Computed values

- SiC in P-6m2, no. 187: GGA-PBEsol volume 9.0 Å³/atom; vs experiment: SiC (24-layer polytype, R3m): volume 10.37 Å³/atom (diffraction)
- Ti2CCl2 in P-3m1, no. 164: r²SCAN+rVV10 lowest optical phonon at the zone centre (negative if imaginary) 146.8 cm⁻¹
- GaB7N4Sb4 in Pmm2, no. 25: rev-vdW-DF2 calculated band gap 0.00 eV
- CaZn2As2 in P-3m1, no. 164: GGA-PBEsol lattice constant a 4.126 Å, lattice constant c 6.920 Å, density 5.220 g/cm³, mean distance to the nearest neighbour 2.598 Å; vs experiment: a = 4.162, c = 7.01 Å (CaAl2Si2 type, X-ray diffraction), density 5.06 g/cm³ (CaAl2Si2 type, X-ray density, X-ray diffraction)